Calculated properties

When MgZn4Se2Te3 in R3m (-1% uniaxial strain along [11-20]) is calculated with MACE-MPA-0 (machine-learned potential), the strain energy per atom is 0.472 meV/atom and the applied uniaxial stress (σ > 0 for tension) is -0.536 GPa.
We ran LAK on KBaSb in F-43m (remark: doubtful) and found that its electron band mass is 0.25 m0.
We ran PBEsol+D3(BJ) on rhombohedral LaAlO3 in R-3c and found that its computed E_gap is 3.91 eV. As measured, it has a band gap of 5.6 eV (single crystal, optical measurement).
When a nanosheet of Ga1 In1 S1 Se1 (in-plane strain: +1.5%, biaxial) is calculated with r²SCAN, the electron band mass is 0.32 m0.
When Al1 Cu1 Nb1 in Imma, orthorhombic is calculated with PBEsol, the lowest zone-centre optic mode frequency (negative when imaginary) is 113.9 1/cm.
When Cd2 Pb3 S3 Te2 in R3m, rhombohedral is calculated with PET-MAD-S 1.6 (machine-learned potential), the formation energy is -0.58 eV/atom.
We ran r²SCAN on MgZrZn in P4/nmm and found that its K0 is 70 GPa.
When Ga2 La1 Pt4 Zn1 in R-3m, rhombohedral is calculated with PET-OMat-S (machine-learned potential), the Hill shear modulus is 37.50 GPa, the VRH Young's modulus is 102.3 GPa, the C11 is 195.6 GPa, the C12 is 129.7 GPa, the C13 is 85.21 GPa and the C33 is 158.0 GPa.